First-principles data

Hg2SeTe (P3m1, No. 156) was studied in DFT (r2SCAN), where its lowest zone-centre optic mode frequency (negative when imaginary) equals 15.70 cm⁻¹. CaAg2GaGe (I4mm, No. 107) (using the SrAg2GaGe cell parameters) was studied in DFT (r2SCAN), where its lowest zone-centre optic mode frequency (negative when imaginary) equals 43.24 cm⁻¹. SrCa2Mg6N6 (P-31m, No. 162) was studied in DFT (PBEsol), where its polycrystalline longitudinal elastic wave velocity v_l equals 7.949 km s⁻¹, its shear sound speed (polycrystalline) equals 4.827 km s⁻¹ and its Debye temperature derived from elastic moduli equals 667.4 K. TaAu (P4/nmm, No. 129) (uniaxially strained by -1.2% along [100]) was studied in DFT (PBEsol) (remark: doubtful), where its total energy per atom referenced to zero strain equals 2.007 meV/atom. TiO2-II (Pbcn) was studied in DFT (PBEsol), where its theoretical band gap equals 2.66 eV. In the lab, TiO2 (Pbcn) shows a band gap of 3.18 eV (powder, nanostructure, valence-loss EELS and UV-VIS diffuse reflectance). Within r²SCAN+D3(BJ), ZrTiSe4 (P2/m, No. 10) is found to have a lowest zone-centre optic mode frequency (negative when imaginary) of -31.00 cm⁻¹. bixbyite indium sesquioxide (Ia-3, No. 206) (+3% equibiaxial strain in (111), other strain components zero) was studied in PET-MAD-S 1.6+D3(BJ) (machine-learned potential), where its total energy per atom referenced to zero strain equals 25.27 meV/atom and its mean biaxial stress (tension positive) equals 9.641 GPa. Within DFT (r2SCAN), Pt2AgB (R3m, No. 160) is found to have a near-Fermi-level density of states (DOS, window half-width ≈ 0.2 eV) of 0.222 states/eV per atom, an average v_F of 7.381 10⁵ m/s, a directionally averaged bare plasma frequency of 5.203 eV, an unscreened plasma energy in the basal plane of 5.075 eV, a Drude plasma frequency for light polarized along c of 5.449 eV and an orientationally averaged ρλ figure of merit of 16.54 10⁻¹⁶ Ω m². Within DFT (PBEsol), BaSrPtO3 (C2/m, No. 12) is found to have a theoretical band gap of 0.54 eV. Ga2Ge2O7 (C2/m) was studied in hybrid DFT (HSE06), where its theoretical minimum direct energy gap equals 4.582 eV. Within AM05, ScY2LuO6 (P3m1, No. 156) is found to have a V/N of 12.5 Å³ per atom. Within hybrid DFT (HSE06), NaK4NBr2 (R-3m) is found to have a theoretical band gap of 0.00 eV. Nb2W3 (R-3m) was studied in r²SCAN+SOC, where its near-Fermi-level density of states (DOS, window half-width ≈ 0.2 eV) equals 0.481 states/eV per atom. Within hybrid DFT (HSE06), Co2NiZnN (P4/mmm, No. 123) is found to have a shear sound speed (polycrystalline) of 3.034 km s⁻¹ and a Debye temperature derived from elastic moduli of 456.4 K. Within r²SCAN+D3(BJ), lanthanum lutetium oxide (LaLuO3) (P-6m2, No. 187) is found to have a m_e* of 0.53 m0. Within WC, Sr2Pb (Fm-3m, No. 225) is found to have a bulk modulus K of 25 GPa. Within RPA@r²SCAN, In3BN2P2 (P-4m2, No. 115) is found to have a formation energy from the elements of 0.00 eV per atom. Within DFT-LDA, half-Heusler ZrIrSb is found to have a second-order elastic constant C44 of 85.10 GPa, a VRH Poisson's ratio of 0.308, a polycrystalline longitudinal elastic wave velocity v_l of 5.148 km s⁻¹, a shear sound speed (polycrystalline) of 2.712 km s⁻¹ and a Debye temperature derived from elastic moduli of 329.8 K. Experimentally, ZrIrSb (F-43m) has a longitudinal speed of sound of 4.479 km/s (polycrystal, 97% dense, 295 K, ultrasonic measurement), a transverse speed of sound of 2.486 km/s (polycrystal, 97% dense, 295 K, ultrasonic measurement) and a Debye temperature of 297 K (polycrystal, 97% dense, from elastic constants, from ultrasonic sound speeds). Y2PdGe (Amm2, No. 38) was studied in hybrid DFT (HSE06), where its V/N equals 22.9 Å³ per atom. wolframite-type indium orthoniobate was studied in CAM-B3LYP (remark: without LO-TO splitting), where its highest phonon wavenumber at q = 0 (without LO–TO splitting) equals 839 cm⁻¹. Experimentally, it has a highest zone-centre phonon of 817 cm⁻¹ (powder, Raman spectroscopy). Within rev-vdW-DF2, NbV2Al3 (C2/m) is found to have a V/N of 15.0 Å³ per atom. K3YI6 (R-3) was studied in hybrid DFT (HSE06), where its formation energy from the elements equals -1.71 eV per atom. Hg5Se4Te (R3m, No. 160) was studied in SevenNet-0 (machine-learned potential), where its formation energy from the elements equals -0.20 eV per atom. Within DFT-LDA, Ti5Te (Cmmm) (at 16 GPa) is found to have a theoretical band gap of 0.00 eV. PbWF6 (P312) was studied in DFT (r2SCAN) (remark: doubtful: differences from other cells or methods may come from unequal k-meshes, smearings or other settings), where its lowest zone-centre optic mode frequency (negative when imaginary) equals -30.95 cm⁻¹. Within r²SCAN+rVV10, 2H-tungsten(IV) telluride (P6_3/mmc, No. 194) (uniaxially strained by +2% along [0001]) is found to have a V/N of 26.3 Å³ per atom. Ta2V2CN3 (P3m1, No. 156) was studied in DFT (PBEsol), where its formation energy from the elements equals -1.02 eV per atom. CuBO2 (C2/c, No. 15) was studied in HSE06+D3, where its largest normal-mode wavenumber at the simulation cell's Brillouin-zone center equals 1282 cm⁻¹. AuAgCl6 (R-3, No. 148) ((0001) biaxial strain, ε = -1.5%) was studied in hybrid DFT (HSE06), where its V/N equals 24.9 Å³ per atom. InGaPoSe2 (Cc) was studied in optB88-vdW (remark: doubtful: it includes the strain energy of another functional's geometry), where its formation energy from the elements equals -0.40 eV per atom. RuGa2 (Fddd) (at 3 GPa) was studied in MS2, where its V/N equals 13.6 Å³ per atom. Within hybrid DFT (HSE06), RbKBr2F2 (Cmcm) is found to have a theoretical band gap of 3.35 eV.